Calculated properties

Calculations on the CoPt₅Cu₄ (110) surface (P4/mmm) (7.7 Å thick film) with HSE yield a net magnetic moment of 0.30 μB/atom.
With DFT-LDA, we obtain for the (110) surface plane of LiAlSe₂ (lithium aluminum diselenide) (I4̄2d) (4.1 Å thick film) an electron affinity of 3.36 eV.
With SOGGA11, we obtain for the Pt_Ag defect (14-fold site) in Sc₄ZrAg₃ (P4/mmm) (on 1 of 12 sublattice sites) (remark: doubtful: it includes the strain energy of another functional's geometry) a substitution energy of -2.07 eV.
With r²SCAN, we obtain for NaCl-type yttrium monosulphide a density of states within about 0.4 eV of the Fermi level of 0.454 states/eV per atom.
With r²SCAN, we obtain for the V_Cu× defect in L13 Pt₃Cu (32-atom supercell, Pt-rich conditions) a formation energy of 0.51 eV.
With LC-ωPBE, we obtain for Zn₄STeSe₂ (Pm) a median energy of the optical transitions of 11.32 eV.
With GGA-PBEsol, we obtain for the PbCd₃S₄ (010) surface (Cm) (10.5 Å thick film) a surface energy of 0.35 J/m2.
With r²SCAN, we obtain for the F_O defect (next to 2 Sn and 2 Zn) in Zn₄HfSnO₈ (P2/m) (on 1 of 16 sublattice sites) a lattice constant a of 5.227 Å, a lattice constant b of 3.286 Å, a lattice constant c of 9.732 Å, a mean distance from the doped site to its 4 nearest neighbours of 2.259 Å and a change in volume per atom of 2.737 %.
With HSE, we obtain for a film with its surfaces parallel to the (010) planes of Sc₃In₂Se₆ (around 12 Å in thickness, indices relative to the ordered structure's axes) a density of states within about 0.2 eV of the Fermi level of 0.182 states/eV per atom.
With HSE, we obtain for the v_V× defect in VAu (P4/nmm) (32-atom supercell, V-rich conditions) (remark: doubtful: it includes the strain energy of another functional's geometry) a formation energy of 1.40 eV.
Calculations on KMgAgSe₂ (P2/c) with GGA-PBEsol yield a mean electron effective mass of 0.38 m_e.
Calculations on the Ca₆ZnGa (100) surface (I4/mmm) (7.8 Å thick film) with r²SCAN yield a mean distance to the nearest neighbour of 3.300 Å, a distance between the film's outermost nuclei of 5.458 Å and a shortest distance between two atoms of 3.085 Å.
Calculations on CuSiO₃ (copper(II) metasilicate) (Pmma) with optB86b-vdW+U (remark: not the ground state; doubtful) yield a theoretical widest gap near the Fermi level of 2.513 eV. In experiments on CuSiO3 (dehydrated dioptase, R-3), the band gap is 3.52 eV (powder, 300 K, UV-VIS reflectance).
With optB86b-vdW, we obtain for the BaCuSn (010) surface (C2/m) (8.7 Å thick film) a work function of 3.40 eV.
Calculations on Pt substituting for Pd (13-fold site) in La2Rh2Pd4B (P4/mmm) (1 in 16) with HSE (remark: doubtful) yield a density of states within about 0.4 eV of the Fermi level of 0.143 states/eV per atom.
With HSE, we obtain for the ScZrIn (101̄0) surface (P6₃/mmc) (13.0 Å thick film) a work function of 3.57 eV.